Simulation summary

Within DFT (PBE), BrCs2F [P4/mmm, #123] is found to have an enthalpy of formation of -2.15 eV per atom.

Within PBEsol+D3(BJ), As3Ga4Sb [P-43m, #215] (with the lattice vectors of In4SbAs3) is found to have a longitudinal wave speed cL in a polycrystal of 3.640 km/s, a transverse sound velocity vt of the polycrystalline aggregate of 2.518 km/s and a Debye temperature from elastic constants of 265.8 K.

GaInO3 [R-3, #148] (-0.8% equibiaxial strain in (0001)) was studied in MACE-MPA-0 (machine-learned potential), where its mean atomic volume equals 11.4 Å³/atom. Measurements on unstrained GaInO3 (P63/mmc) find a volume of 11.42 Å³/atom (diffraction).

Within DFT (PBE), Zn5S2SeTe2 [C2221] is found to have an electron effective mass m* of 0.10 m0.

Within DFT (PBE), GeSiO4 [Cmmm] (remark: without LO-TO splitting) is found to have a top zone-centre optical mode of 846 cm-1.

h-BN [P6_3/mmc, #194] (+2% uniaxial deformation along [1-100], cell otherwise fixed) was studied in rev-vdW-DF2, where its electron effective mass m* equals 0.52 m0.

arsenopyrite-type RuSSb (+0.75% [010] uniaxial strain) was studied in DFT (PBEsol), where its longest Ru–neighbour distance in the first coordination sphere equals 2.775 Å and its mean transverse strain ε_trans equals -0.164 %.

Within PET-MAD-S 1.6 (machine-learned potential), Sn3SiGe4 [P3m1] (+1.5% biaxial strain in the (0001) plane, other dimensions held) is found to have an E(ε) − E(0) of 4.840 meV/atom and a mean biaxial stress (tension positive) of 1.847 GPa.